First-principles data

When Sb_S in VS2 (space group P-3m1, #164) (with 12.5% antimony) is calculated with PBE+D3(BJ), the unit-cell parameter a is 3.166 angstrom, the cell length c is 5.651 angstrom, the mean dopant–neighbour distance over the 3 closest atoms is 2.745 angstrom and the per-atom volume change ΔV/V0 is 2.537 %.
When the (10-10) surface of wurtzite AlN (space group P63mc) (5.4 Å film) is calculated with HSE06@PBE, the calculated E_gap is 3.8 eV. Measurements on bulk AlN (P63mc) find a band gap of 6.0 eV (direct).
We ran DFT-LDA on InGaAlN3(001) (space group P2_1, #4) (film thickness 4.9 Å) and found that its calculated lowest direct bandgap is 1.293 eV.
We ran DFT (PBEsol) on MgCdHgTe3 (space group P3m1, #156) and found that its unit-cell parameter a is 4.583 angstrom and its cell length c is 22.45 angstrom.
When TiHfCN (space group R3m, #160) is calculated with PET-MAD-S 1.6 (machine-learned potential), the formation energy per atom is -1.6 eV per atom.
When In_Te^0 in ordered In0.5Ga0.5Se0.75Te0.25 (space group P3m1, #156) (32-atom supercell, elemental reference states) is calculated with MACE-MPA-0+D3(BJ) (machine-learned potential), the defect formation enthalpy ΔHf is 1.2 eV.
When SrMgO2(001) (space group Pnma, #62) (film thickness 11.4 Å) is calculated with r2SCAN meta-GGA, the ionization potential is 5.7 eV.
We ran DFT (PBE) on a free-standing 2D crystal of ordered InSe0.5Te0.25S0.25 (remark: doubtful) and found that its electron affinity is 4.4 eV.
When the (11-20) surface of InGaAsP (space group P3m1) (6.2 Å film) is calculated with PET-MAD-S 1.6 (machine-learned potential), the specific surface energy is 0.7 J m⁻².
When KLaTi2O6 (space group I-42m, #121) is calculated with DFT-LDA, the electron effective mass is 0.97 m0.
We ran EAM (force field) on the (010) surface of W3Mo (space group Immm) (6.8 Å film) and found that its specific surface energy is 2.5 J m⁻².
When HfSnO4 (space group C2/m, #12) is calculated with SevenNet-0 (machine-learned potential), the cell volume per atom is 14 Å3/atom.
When S substituting for Br in Te6O11Br2 (space group Cmcm) (1 in 4) is calculated with r2SCAN+rVV10, the calculated largest Eg near the Fermi energy is 2.086 eV and the calculated E_LUMO − E_HOMO is 0.628 eV.
We ran HSE06@PBE on ordered InP0.8As0.2 (space group Imm2, #44) and found that its calculated E_gap is 0.8 eV.
When VMn(110) (space group Pm-3m, #221) (film thickness 6.0 Å) is calculated with revPBE (remark: doubtful), the DOS near EF (about ±0.2 eV) is 1.137 states/eV per atom.
We ran DFT (PBEsol) on RuRhAl2(110) (space group P4/mmm, #123) (film thickness 4.2 Å) and found that its calculated E_gap is 0.0 eV.
When the (001) surface of rutile CrO2 (space group P42/mnm) (5.8 Å film) is calculated with DFT (PBEsol), the specific surface energy is 1.4 J m⁻².
When the (010) surface of Ni3AgZn4 (space group Cmmm) (18.0 Å film) is calculated with DFT (PBEsol), the avg. NN distance rNN is 2.488 angstrom, the slab thickness d between the centres of the outermost atoms is 17.23 angstrom and the closest atom–atom distance is 2.405 angstrom.
When W3Mo4 (space group C2/m, #12) is calculated with PET-MAD-S 1.6 (machine-learned potential), the cell volume per atom is 16 Å3/atom.
We ran DFT (PBE) on V_N^0 (site 7 of 8) in ordered Sn0.5Ge0.5Si2N4 (space group Pm, #6) (28-atom supercell, elemental reference states) and found that its defect formation enthalpy ΔHf is 1.5 eV.
When Se_S in pyrite CuS2 (on 1 of 16 sublattice sites) is calculated with PET-OMAD-S (machine-learned potential), the ΔE_sub is 0.2 eV.
We ran DFT (PBEsol) on β-tridymite SiO2 and found that its cell volume per atom is 17 Å3/atom. As measured, it has a volume of 15.23 Å³/atom (diffraction).
We ran DFT (PBE) on MoCrB8 (space group P-1, #2) and found that its DOS near EF (about ±0.4 eV) is 0.116 states/eV per atom.
We ran r2SCAN meta-GGA on SnSi2Ge3(11-20) (space group P3m1, #156) (6.1-Å-thick slab passivated with hydrogen) and found that its ionization potential is 4.8 eV.